Q: What does DFT (r2SCAN) give for CuNaAs(11-20) surface (P6₃/mmc, No. 194) (t_film = 6.1 Å)?
A: The workfunction is 4.32 eV.

Task: estimate the optB88-vdW result for a two-dimensional structure of ZnSiS₃ (R3m, No. 160) (1 ML) (remark: doubtful).
Answer: workfunction 6.53 eV

Task: estimate the PBE+D3(BJ) result for a two-dimensional structure of Sn₃NbS₈ (P-3m1, No. 164) (thickness of 2 layers) (remark: doubtful: the cells may differ in a second way, such as a distortion that only some of them made, so their differences needn't come from the stated change).
Answer: workfunction 5.74 eV

Q: What does DFT-LDA give for Al₂GaRu₂Pt(100) surface (Cmmm, No. 65) (t_film = 4.2 Å)?
A: The workfunction is 4.93 eV.

Task: estimate the revPBE result for aluminum substituting for tin in a sheet of BiSnSbTe₄ (substituted fraction x = 1/4).
Answer: workfunction 4.43 eV

Q: What does vdW-DF-C09 give for a two-dimensional structure of MoNbS₄ (C2/m, No. 12) (1 ML)?
A: The workfunction is 6.02 eV.

Task: estimate the DFT (r2SCAN) result for PtHfSi₂(010) surface (Pmc2₁, No. 26) (t_film = 13.6 Å).
Answer: workfunction 3.52 eV

Task: estimate the DFT-LDA result for MoNbAs₂(100) surface (Imm2, No. 44) (t_film = 10.0 Å).
Answer: workfunction 4.61 eV

Experiment gives CoSi2 (Fm-3m) a work function of 4.77 eV (photoemission in ultrahigh vacuum).
Q: What does DFT (PBEsol) give for CaF2-type CoSi₂(110) surface (t_film = 15.0 Å)?
A: The workfunction is 4.97 eV.

Task: estimate the DFT (PBE) result for a thin film exposing the (0001) face of Sb (around 15 Å in thickness).
Answer: workfunction 4.18 eV

As measured, Te (hexagonal, P3121) has a work function of 4.95 eV.
Task: estimate the PBE+D3(BJ) result for Te-I(0001) surface (t_film = 11.9 Å).
Answer: workfunction 5.35 eV

Task: estimate the DFT (PBE) result for ordered Hf₀.₇₅Zr₀.₂₅N(100) surface (Imm2, No. 44) (t_film = 7.9 Å).
Answer: workfunction 3.93 eV